DFT-PBE run on Al1 In1 O7 Zn4 (#194) finished: volumetric mass density = 5.482 g/cm3, mean distance to the closest neighbouring atom = 1.981 Å, a-axis lattice constant = 3.292 Å, c = 33.26 Å, ⟨d⟩ from the Al site to its 5 NNs = 1.900 Å [experimental value: a = 3.277, c = 32.72 Å ((1,4)-type)]
DFT-PBE run on SrAl2HfO6 (R32) finished: volumetric mass density = 6.553 g/cm3, mean distance to the closest neighbouring atom = 1.977 Å, a-axis lattice constant = 5.317 Å, c = 12.92 Å, ⟨d⟩ from the Sr site to its 12 NNs = 2.684 Å
DFT-PBE run on Al2 Ir1 Rh1 (#123) finished: volumetric mass density = 10.65 g/cm3, mean distance to the closest neighbouring atom = 2.600 Å, a-axis lattice constant = 3.008 Å, c = 6.020 Å, ⟨d⟩ from the Ir site to its 8 NNs = 2.615 Å
DFT-PBE run on ordered Hf0.5Zr0.5S2 (#125) finished: volumetric mass density = 5.342 g/cm3, mean distance to the closest neighbouring atom = 2.514 Å, a-axis lattice constant = 6.326 Å, c = 6.182 Å, ⟨d⟩ from the S site to its 2 NNs = 2.590 Å
DFT-PBE run on Ba2 Si1 (#62) finished: volumetric mass density = 4.281 g/cm3, mean distance to the closest neighbouring atom = 3.348 Å, a-axis lattice constant = 8.520 Å, unit cell dimension b = 5.419 Å, c = 10.17 Å, ⟨d⟩ from the Si site to its 9 NNs = 3.590 Å [experimental value: a = 8.43, b = 5.4, c = 9.88 Å (diffraction, on the paper's own axes)]
DFT-PBE run on ordered CuGa0.5Al0.5O2 (#164) finished: volumetric mass density = 5.510 g/cm3, mean distance to the closest neighbouring atom = 1.902 Å, a-axis lattice constant = 2.951 Å, c = 11.50 Å, ⟨d⟩ from the Ga site to its 6 NNs = 1.998 Å
DFT-PBEsol run on chalcopyrite ZnSnP2 (I-42d) finished: volumetric mass density = 4.580 g/cm3, mean distance to the closest neighbouring atom = 2.401 Å, a-axis lattice constant = 5.624 Å, c = 11.28 Å, ⟨d⟩ from the P site to its 4 NNs = 2.440 Å [experimental value: density 4.52 g/cm³ (chalcopyrite, 298 K, X-ray), a = 5.651, c = 11.302 Å (chalcopyrite, ordered, X-ray diffraction)]
DFT-PBE run on Ca1 Hf1 O8 Ta2 (#3) finished: volumetric mass density = 7.720 g/cm3, mean distance to the closest neighbouring atom = 1.983 Å, a-axis lattice constant = 4.962 Å, unit cell dimension b = 5.845 Å, c = 5.259 Å, conventional unit cell angle β = 92.28 °